Calculated properties

At the PW91 level, Na3Cl2Br (P-6m2) (-3% biaxial strain in the (0001) plane) shows a calculated lowest direct bandgap of 3.900 eV.
According to DFT-LDA, a two-dimensional crystal of SnO (-3% uniaxial strain along a shortest lattice vector) has a calculated lowest direct bandgap of 3.168 eV.
According to GGA-PBEsol, KLaMg2O4 (P4/mmm) (+1.5% biaxial strain in the (001) plane) has a calculated lowest direct bandgap of 1.215 eV.
At the r²SCAN level, Ba3HfTi2O9 (Pmm2) (+1.2% biaxial strain in the (100) plane) shows a calculated lowest direct bandgap of 2.975 eV.
As measured, GaN (P63mc) has a band gap of 3.39 eV (wurtzite, 298 K). According to HSE, wurtzite GaN (P6_3mc, hexagonal) has a calculated lowest direct bandgap of 2.764 eV.
At the LAK level, Ag2Bi2Se3S (Imm2, orthorhombic) (on the lattice of Na2Bi2Se3S) shows a calculated lowest direct bandgap of 0.373 eV.
Experimentally, MgZn3O4 (alloy, P63mc) has a band gap of 3.83 eV (film, optical absorption). At the HSE06@PBE level, MgZn3O4 (Amm2, orthorhombic) (+2.25% uniaxial strain along [001]) shows a calculated lowest direct bandgap of 2.948 eV.
According to HSEsol, Ba2ZrHfO6 (P4/mmm) has a calculated lowest direct bandgap of 4.938 eV.
At the HSE06@PBE level, Cs2TaNbO6 (Fm-3m, cubic) (at 2.5 GPa) shows a calculated lowest direct bandgap of 3.265 eV.
At the r²SCAN level, Mg3Zn5S8 (Pm) shows a calculated lowest direct bandgap of 2.970 eV.
At the HSE06@PBE level, K2TeI6 (Fm-3m, cubic) shows a calculated lowest direct bandgap of 2.183 eV.
At the HSE06@PBE level, BaPbHf2O6 (Pmm2, orthorhombic) (+1.6% uniaxial strain along [001]) shows a calculated lowest direct bandgap of 5.066 eV.